| compound | symmetry | case | method | computed band gap [eV] | observed |
|---|---|---|---|---|---|
| SrZnGa4 | P6/mmm | - | HSE06 | 0.00 | - |
| orthorhombic InSc2Zn | Pmmm, #47 | - | optB88-vdW | 0.00 | - |
| Sc3WRu4 | P4/mmm | - | HSE06 | 0.00 | - |
| scheelite-type calcium molybdate | I4_1/a, #88 | +3% biaxial strain in the (110) plane | HSE06 | 4.81 | unstrained CaMoO4 (tetragonal scheelite, I41/a): band gap = 4.5 eV (single crystal, optical absorption) |
| zircon-type LuVO4 | I41/amd | -1% uniaxial strain along [110] | r²SCAN | 3.32 | unstrained LuVO4 (I41/amd): band gap = 3.8 eV (single crystal) |
| monoclinic GaAlCu4S6 | Cm, #8 | - | HISS | 0.00 | - |
| tetragonal Ga2InP3 | I-4m2, #119 | -3% biaxial strain in the (001) plane | AM05 | 1.27 | - |
| tetragonal InCu2BS4 | I-4, #82 | - | PBEsol | 1.20 | - |